First-principles data

Ba3Pt7B2 in R-3m by DFT (r2SCAN) -> volume 18.5 Å³ per atom
Ba2BiI in R-3m by r2SCAN+rVV10 -> volume 46.1 Å³ per atom
Nb6MoRh in Pm-3 by DFT (r2SCAN) -> volume 17.4 Å³ per atom
CeIBr3 in C2/m by r2SCAN+rVV10 -> volume 36.2 Å³ per atom
NH4CsBr2 in I41/amd by DFT (r2SCAN) -> volume 22.2 Å³ per atom
BaAg6Te4 in Cm by r2SCAN+rVV10 -> volume 27.0 Å³ per atom
ordered Ba0.5Ca0.5 in Pmma by DFT (r2SCAN) -> volume 54.5 Å³ per atom
La3ZnSn in C2/m by DFT (r2SCAN) -> volume 31.0 Å³ per atom
Ca4Ag3Ga in Pmm2 by DFT (r2SCAN) -> volume 26.5 Å³ per atom
Fr2Cu3CoF12 in C2/m by r2SCAN+U -> volume 15.2 Å³ per atom
La6RhBi2 in P-62m by r2SCAN+rVV10 -> volume 31.9 Å³ per atom
Mo2CrSi in Ama2 by DFT (r2SCAN) -> volume 13.7 Å³ per atom
Ba2CuF6 in Cmce by DFT (r2SCAN) -> volume 15.2 Å³ per atom; vs lab value: volume 15.09 Å³/atom (diffraction)
Y5Al2Sb2 in Cmce by r2SCAN+rVV10 -> volume 27.3 Å³ per atom
YRhB4 in Pbam by DFT (r2SCAN) -> volume 10.2 Å³ per atom
CaMgAuIn in Cmc21 by DFT (r2SCAN) -> volume 23.4 Å³ per atom
Sr2MnHfO6 in P4/mmm by r2SCAN+U -> volume 12.6 Å³ per atom
Ba2Ag5Sn3 in Ibam by DFT (r2SCAN) -> volume 26.3 Å³ per atom
KLiY2Se4 in Cmcm by r2SCAN+rVV10 -> volume 25.8 Å³ per atom
LiSrNp2O8 in C2/m by DFT (r2SCAN) -> volume 14.8 Å³ per atom
TlFe2PdCl8 in C2/m by r2SCAN+U+rVV10 -> volume 26.3 Å³ per atom
Pu2AsON in P3m1 by DFT (r2SCAN) -> volume 17.6 Å³ per atom
KNi3(CO3)4 in R32 by r2SCAN+U -> volume 10.3 Å³ per atom
Cs2GaH3P4O14 in P21/c by DFT (r2SCAN) -> volume 14.2 Å³ per atom; vs lab value: volume 14.11 Å³/atom (diffraction)